Computed values

Task: estimate the HSE06@PBE result for InI (space group Cmcm, #63) (+1.6% axial strain along [010] at fixed cross-section).
Answer: calculated minimum direct band gap 1.828 eV

Q: What does DFT (LDA) give for WCo3PtNi3 (space group P-4m2, #115)?
A: The net spin moment is 0.37 Bohr magnetons per atom.

Task: estimate the SevenNet-0+D3(BJ) (machine-learned potential) result for PbZrO2I2 (space group P4mm, #99) (remark: without LO-TO splitting).
Answer: highest Γ-point phonon frequency 433 1/cm

Task: estimate the PBE+D3(BJ) result for PbCdI4 (space group P3m1, #156) (under biaxial strain of +1.2% in the (0001) plane).
Answer: softest optical mode frequency at q = 0 (negative if unstable) 16.06 1/cm

Q: What does DFT-PBE give for Zr2PtZn (space group P4mm, #99)?
A: The E_form is -0.57 eV per atom.

Q: What does DFT-r2SCAN give for Cs2SnI6 double perovskite (under uniaxial strain of -2% in the [001] direction)?
A: The volume is 45.9 A^3/atom.
As measured, unstrained Cs2SnI6 (Fm-3m) has a volume of 43.67 Å³/atom (293 K, diffraction).

Task: estimate the DFT (LDA) result for Zn5Al3 (space group F222, #22) (remark: doubtful).
Answer: electronic density of states near the Fermi level (within about 0.2 eV) 0.328 states/eV per atom

Task: estimate the DFT-PBEsol result for hexagonal diamond Si (space group P63/mmc).
Answer: volume 20.1 A^3/atom
Experimentally, Si (Fd-3m) has a volume of 20.02 Å³/atom (298 K, diffraction).

Task: estimate the DFT-r2SCAN result for Mn6IrNi (space group P4/mmm, #123) (remark: doubtful).
Answer: calculated VBM–CBM gap 0.00 eV

Task: estimate the DFT-r2SCAN result for Li3Pd (space group I4/mmm, #139).
Answer: volume 14.5 A^3/atom
Experimentally, Li3Pd (Fm-3m) has a volume of 14.80 Å³/atom (diffraction).

Task: estimate the DFT-r2SCAN result for HfNbTi2Si4 (space group Pmmm, #47) (external pressure of 4 GPa).
Answer: lattice parameter a 3.615 Å, cell parameter along the b axis 4.439 Å, cell parameter along the c axis 7.537 Å, theoretical density 6.582 g/cm3, mean nearest-neighbour distance 2.584 Å and shortest Nb nearest-neighbour distance 2.659 Å

Task: estimate the DFT-PBE result for LuAg2GaO4 (space group P-1, #2) (P-1 ordered phase).
Answer: volume 14.1 A^3/atom

Task: estimate the AM05 result for LiLaTa2O7 (space group I-4m2, #119).
Answer: average electron effective mass 0.50 m_0

Q: What does DFT-PBE give for Ga2PAs (space group P3m1, #156)?
A: The theoretical density is 4.580 g/cm3, the mean nearest-neighbour distance is 2.414 Å, the lattice parameter a is 3.965 Å, the cell parameter along the c axis is 6.534 Å and the average nearest-neighbor distance at the 4-coordinate Ga site is 2.436 Å.

Q: What does DFT-r2SCAN give for CdZnO2 (space group R-3m, #166) (with the lattice vectors of MgZnO2)?
A: The calculated minimum direct band gap is 1.124 eV.

Task: estimate the DFT-PBEsol result for MoSi2C3 (space group P3m1, #156) (under biaxial strain of +0.5% in the (0001) plane).
Answer: electronic density of states near the Fermi level (within about 0.4 eV) 0.339 states/eV per atom, elastic strain energy 0.791 meV/atom and average in-plane stress (tensile positive) 2.400 GPa

Q: What does DFT-PBE give for GaAl2BN4 (space group Pm) (remark: without LO-TO splitting)?
A: The highest Γ-point phonon frequency is 892 1/cm.

Q: What does HSE06@PBE give for HfZrBr4Cl4 (space group P2, #3) (under uniaxial strain of -1.5% in the [100] direction)?
A: The calculated minimum direct band gap is 4.380 eV.

Q: What does DFT-PBEsol give for Ni3Fe (space group R-3m, #166) (under biaxial strain of +0.5% in the (11-20) plane)?
A: The volume is 10.6 A^3/atom.
Measurements on unstrained Ni3Fe (Pm-3m) find a volume of 11.14 Å³/atom (diffraction).

Q: What does SevenNet-0 (machine-learned potential) give for In2AlNSb2 (space group Cm, #8) (remark: doubtful: it relaxed to a cell whose proportions differ from the given one's by over 8%)?
A: The Hill shear modulus is 8.30 GPa and the VRH-averaged elastic modulus E is 23.48 GPa.

Task: estimate the DFT-r2SCAN result for a 2D sheet of GeSe2.
Answer: calculated VBM–CBM gap 0.21 eV

Task: estimate the DFT-PBE result for Ge3Si3N8 (space group Pm) (+3% uniaxial strain along [100]).
Answer: longest Si–X distance (X = first-shell neighbor) 1.789 Å and mean lateral strain ε_lat -0.819 %

Task: estimate the DFT-PBEsol result for SrScSn2Si2 (space group Amm2, #38).
Answer: E_form -0.29 eV per atom

Q: What does GW (G0W0@PBE) give for Bi2TeSe (space group P3m1, #156) (under uniaxial strain of -1.5% in the [1-100] direction) (remark: doubtful: the step to a band edge, which was taken from another method's bands, may not hold here)?
A: The calculated VBM–CBM gap is 0.36 eV.